First-principles data

Na₆OTe₂ [P3̄m1] / PBEsol / computed band gap 1.37 eV
Ti₃Co(100) surface [Imm2], thickness t = 7.1 Å / r2SCAN / work function 3.64 eV
BaSrRhO3 [C2/m], (100) surface, 19.6 Å film / r2SCAN / density of states within about 0.2 eV of the Fermi level 0.356 states/eV per atom
TaWS₃Se, V_{S} (q = 0) (site 2 of 3) in a sheet, 36-atom host supercell, chemical potentials taken from the elemental phases / MACE-MPA-0 (machine-learned potential) / formation energy 2.76 eV
Ga₂B₄As₃Sb₃ [P3m1], Al_{B} (site 3 of 4), 1/12 substitution / SCAN / computed widest gap near the Fermi level 0.261 eV / computed gap between filled and empty levels 0.261 eV
Ti₃W₅ [C2/m], Cᵢ (q = 0), 24-atom simulation cell, Ti-rich chemical potentials / PET-OMat-S (machine-learned potential) / formation energy -0.87 eV
Y₃Sb₂Se [P3̄m1] / r2SCAN / density of states within about 0.4 eV of the Fermi level 0.295 states/eV per atom
orthorhombic barium orthosilicate, vanadium dopant on a silicon site, 1/4 substitution / PBEsol / net spin moment of the cell 1 μB / largest spin moment on one atom 0.654 μB
Hf2PtAl2 [P4/mbm], neutral Pt interstitial, 40-atom cell, from the pure elements / optB88-vdW (remark: doubtful: it includes the strain energy of another functional's geometry) / formation energy -1.45 eV
Ti₅Ge₂Sb [I4/mcm] / r2SCAN / density of states within about 0.4 eV of the Fermi level 0.945 states/eV per atom
hafnium molybdate (HfMo₂O₈), V_{O} (q = 0) (2-fold site) in a sheet, 33 atoms/cell / r2SCAN / ionization potential 6.69 eV
Pd₃Se₈ [R3̄] / r2SCAN / density of states within about 0.4 eV of the Fermi level 0.542 states/eV per atom
MgHfNiZn [F-43m], (110) surface, 11.1 Å film / r2SCAN / work function 4.08 eV
lithium orthotantalate (Li₃TaO₄) [C2/m], V_{O} (q = 0) (next to 5 Li and 1 Ta), 48 atoms/cell / HSE06 (remark: doubtful: the moment doesn't fit the electron count, so bands are partly filled on this k-mesh) / computed widest gap near the Fermi level 3.212 eV / computed gap between filled and empty levels 0.000 eV / net spin moment of the cell 1 μB / largest spin moment on one atom 0.204 μB [measured: undoped Li3TaO4 (alloy, Fm-3m): band gap 4.65 eV]
HfVGe(100) surface [P4/nmm], thickness t = 11.0 Å / vdW-DF3-opt1 / density of states within about 0.2 eV of the Fermi level 0.766 states/eV per atom
plutonium disilicide (PuSi₂) [P6/mmm] / PBEsol (remark: not the ground state) / lattice constant a 4.049 Å / lattice constant c 3.755 Å [measured: a = 3.884, c = 4.082 Å (β, AlB2 type)]
Sc₄Mn₄Si₃Ge [Pm] / PBEsol / formation energy -0.62 eV/atom
Cd₂Zn₄SSe₅ [Cm] / PBEsol / electron effective mass 0.09 m_e
BaAuSbTe₃(010) surface [P2₁/m], thickness t = 8.9 Å / PET-MAD-S 1.6+D3(BJ) (machine-learned potential) / surface energy 0.42 J/m2
Sn₃Ge₃Si [P1] / PBEsol / lattice constant a 4.242 Å / lattice constant b 4.243 Å / lattice constant c 24.59 Å
SrAg₂BiF₈ [P1̄], V_{F} (q = 0) (next to 1 Ag, 1 Bi and 1 Sr), 36 atoms/cell / r2SCAN / mean outward shift of the defect site's first shell of neighbours 0.139 Å / largest shift of a host atom 0.430 Å
GaSF [P3m1], sheet, 2 layers / TASK (remark: doubtful) / electron affinity 2.40 eV
MgInAl [I4mm], V_{Al} (q = 0), 27 atoms/cell / r2SCAN / density of states within about 0.4 eV of the Fermi level 0.398 states/eV per atom
CrZnSF₅ [P1] / PBEsol / largest spin moment on one atom 2.487 μB
Nb₂BAs [P6₃/mmc], P_{As}, 1/8 substitution / HSE06 / density of states within about 0.4 eV of the Fermi level 0.230 states/eV per atom
tungsten (W) [Pm3̄n], Co_{W} (14-fold site), 1/32 substitution / r2SCAN / density of states within about 0.4 eV of the Fermi level 0.419 states/eV per atom / spin polarisation near the Fermi level -0.43 % / net spin moment of the cell 2.389 μB / largest spin moment on one atom 1.855 μB
Ca₂HfPt₇P₃ [I4̄m2], P_{Pt} (q = 0) (site 1 of 4), 26 atoms/cell / MVS / density of states within about 0.4 eV of the Fermi level 0.397 states/eV per atom
CaB2N3H13 [P21/c] / r²SCAN+D4 / computed widest gap near the Fermi level 5.145 eV / computed gap between filled and empty levels 5.145 eV
sillimanite (Al₂SiO₅), Fe_{Al} (6-fold site), 1/8 substitution / GW (G₀W₀@r²SCAN) / computed widest gap near the Fermi level 4.844 eV / computed gap between filled and empty levels 4.844 eV [measured: undoped Al2SiO5 (Pnma): band gap 9.1 eV (single crystal, XPS valence edge plus core-level electron energy loss onset)]
Sc₂Pd₅Al [Pbam], Nᵢ (q = 0), 32-atom host supercell, chemical potentials taken from the elemental phases / r2SCAN / formation energy -0.01 eV
In₂AlAs₃ [P1], Zn_{In} (site 1 of 4), 1/12 substitution / HSE06 (remark: doubtful: the k-mesh, or the interpolation on it, may be too coarse) / substitution energy 0.83 eV
NiBi₂(110) surface [Pa3̄], thickness t = 4.6 Å / r2SCAN / work function 4.17 eV